Simulation summary

Formula	Space group	System	Theory	Remark	Result	observed
Fe3Ni3Zn2C2	Fmmm, no. 69	-	TM	-	calculated energy gap 0.0 eV	-
Ta2WIr	Fm-3m, no. 225	-	DFT-HSE06	doubtful	electronic density of states near the Fermi level (within about 0.2 eV) 0.560 states/eV per atom; average v_F 5.035 10⁵ m/s	-
A15 Cr3Si	-	-2% biaxial strain in the (111) plane	DFT-PBEsol	-	cell volume per atom 11 Å^3/atom	unstrained Cr3Si (Pm-3n): volume = 11.81 Å³/atom (diffraction)
TaTiSi4	C2/m, no. 12	-	DFT-HSE06	-	E_f -0.4 eV atom⁻¹	-
SrPbFeBiO6	F-43m, no. 216	on the lattice of SrPbFeNbO6	DFT-r2SCAN	-	mean nearest-neighbor separation 2.129 Å; average distance from the Bi site to its 6 nearest neighbors 2.045 Å	-
Ag2HgGeSe3Te	Cm, no. 8	at 2 GPa	MS-B86bl	-	calculated energy gap 0.0 eV	-
TaMnS4	P2/m, no. 10	-	r2SCAN+rVV10	doubtful: the cell and its end members may not have kept one structure	alloy formation enthalpy from the R-3m parent compounds MnS2 and TaS2 7.814 meV atom⁻¹	-
Mg2HfZn3	P4/mmm, no. 123	-	MS2	-	calculated energy gap 0.0 eV	-
Pt3Tl	Pm-3m, no. 221	-	DFT-HSE06	-	calculated energy gap 0.0 eV	-
4H-SnS2	P63mc	+1.8% shear strain between [0001] and [1-100]	evGW0@r2SCAN	-	calculated energy gap 2.6 eV	unstrained SnS2 (4-layer polytype, P63mc): band gap = 2.22 eV (optical absorption)
Nb2MoRu	Fm-3m	-	DFT-r2SCAN	-	cell parameter a 6.373 Å; ρ 9.823 g/cm^3; mean nearest-neighbor separation 2.760 Å	-
Ti3WCu2	P4/mmm	-	DFT-PBEsol	without LO-TO splitting	highest-frequency Γ mode without LO–TO splitting 272 1/cm	-